Computed values

HSE06@PBE gives a free-standing 2D crystal of Hf3SSe5 (Cm) (1 ML) a valence band maximum below the vacuum level of 6.02 eV.
DFT-PBEsol predicts that a (001) slab of PbSO3 (Pnma) (6.8 Å thick) has a valence band maximum below the vacuum level of 6.14 eV.
r²SCAN+D4 predicts that a (010) slab of monoclinic NaOH (5.1 Å thick) has a valence band maximum below the vacuum level of 4.43 eV.
DFT-PBEsol gives a (11-20) slab of ordered Sc0.5Al0.5N (R-3m) (9.1 Å thick) a valence band maximum below the vacuum level of 3.78 eV.
DFT-PBEsol predicts that the (010) surface of In2GaP2As (Imm2) (12.3 Å film) has a valence band maximum below the vacuum level of 4.97 eV.
DFT-PBE predicts that the (11-20) surface of B3BiAsSb (P3m1) (3.7 Å film) has a valence band maximum below the vacuum level of 4.78 eV.
BLYP predicts that a (001) slab of AgReO4 scheelite (11.6 Å thick) has a valence band maximum below the vacuum level of 7.32 eV.
DFT (r2SCAN) gives a (100) slab of BeCdSn2P4 (I-4) (14.2 Å thick) a valence band maximum below the vacuum level of 4.87 eV.
PBE+D4 predicts that a (11-20) slab of LiAlS2 (R3m) (7.6 Å thick) has a valence band maximum below the vacuum level of 6.10 eV.
HSE06@PBE gives a free-standing 2D crystal of 4H-SnS2 (1 ML) a valence band maximum below the vacuum level of 7.31 eV. Measurements on SnS2 (P-3m1) find an ionisation energy of 6.44 eV (single crystal, 300 K, slight surface contamination, possible band bending, XPS).
DFT-PBEsol gives a (0001) slab of α-Ga2O3 (9.0 Å thick) a valence band maximum below the vacuum level of 6.94 eV.
PBE0@PBE predicts that a (110) slab of 3C-SiC (F-43m) (d_slab = 7.7 Å, hydrogen termination) has a valence band maximum below the vacuum level of 6.10 eV.
vdW-DF2 predicts that neutral antisite hafnium on the platinum sublattice in a sheet of HfZrPtS6 (36-atom host supercell) has a valence band maximum below the vacuum level of 6.43 eV.
DFT-PBEsol gives a sheet of Hf2ZrS6 a valence band maximum below the vacuum level of 6.32 eV.
DFT (LDA) predicts that the (0001) surface of beta-Si3N4 (P63/m) (5.9 Å film) has a valence band maximum below the vacuum level of 6.32 eV.
PBE+D3 predicts that a free-standing 2D crystal of ordered InSe0.5S0.5 (Pm) (1 ML) has a valence band maximum below the vacuum level of 6.22 eV.
DFT-PBEsol predicts that a (100) slab of KLiZnS2 (I-4m2) (7.8 Å thick) has a valence band maximum below the vacuum level of 5.42 eV.
r²SCAN+D3(BJ) predicts that a (0001) slab of Li3Bi (P63/mmc) (4.3 Å thick) has a valence band maximum below the vacuum level of 3.05 eV. In experiments on Li3Bi (Fm-3m), the ionisation energy is 3.6 eV (photoemissive threshold).
DFT-PBEsol predicts that a (11-20) slab of SrAl2Si2 (P-3m1) (8.4 Å thick) has a valence band maximum below the vacuum level of 3.67 eV.
DFT-PBEsol predicts that a (0001) slab of A-type Y2O3 (17.4 Å thick) has a valence band maximum below the vacuum level of 6.36 eV.
DFT-PBE predicts that a (10-10) slab of 2H-GaAs (17.5 Å thick) has a valence band maximum below the vacuum level of 4.84 eV. When GaAs (F-43m) is measured, the ionisation energy is 5.5 eV (sum of gap and electron affinity).
r²SCAN+rVV10 predicts that a free-standing 2D crystal of Ge2NBr (Pmn21) (2-layer-thick film) has a valence band maximum below the vacuum level of 5.41 eV.
PBE+D3 gives a free-standing 2D crystal of SrFI (P4/nmm) (2-layer-thick film) a valence band maximum below the vacuum level of 6.69 eV.
BLYP gives a (110) slab of NbN (I41md) (7.1 Å thick) a valence band maximum below the vacuum level of 2.17 eV.
HSE06@PBE gives a sheet of WSSe (P-3m1) (4 layers) a valence band maximum below the vacuum level of 5.85 eV.
BLYP predicts that a (11-20) slab of MgCdSSe (P3m1) (6.3 Å thick) has a valence band maximum below the vacuum level of 5.89 eV.
hybrid DFT (HSE06) predicts that a (11-20) slab of K4BePAs (R3m) (14.2 Å thick) has a valence band maximum below the vacuum level of 2.97 eV.
DFT-PBEsol gives a (110) slab of Li2ClF (P4/mmm) (4.8 Å thick) (remark: doubtful: the cells may differ in a second way, such as a distortion that only some of them made, so their differences needn't come from the stated change) a valence band maximum below the vacuum level of 7.70 eV.
DFT-PBE predicts that the (11-20) surface of anti-CdCl2-type Cs2O (R-3m) (4.1 Å film) has a valence band maximum below the vacuum level of 2.06 eV.
HSE06@PBE predicts that a (110) slab of zinc-blende ZnS (F-43m) (7.7 Å thick) has a valence band maximum below the vacuum level of 6.93 eV. Experiment gives it an ionisation energy of 7.5 eV ((110) face, photoemission).
DFT (LDA) gives a (11-20) slab of Al2O3 (R-3) (7.2 Å thick) a valence band maximum below the vacuum level of 7.63 eV.
SCAN gives a (111) slab of cubic Cs2ZrI6 (20.0 Å thick) a valence band maximum below the vacuum level of 5.80 eV.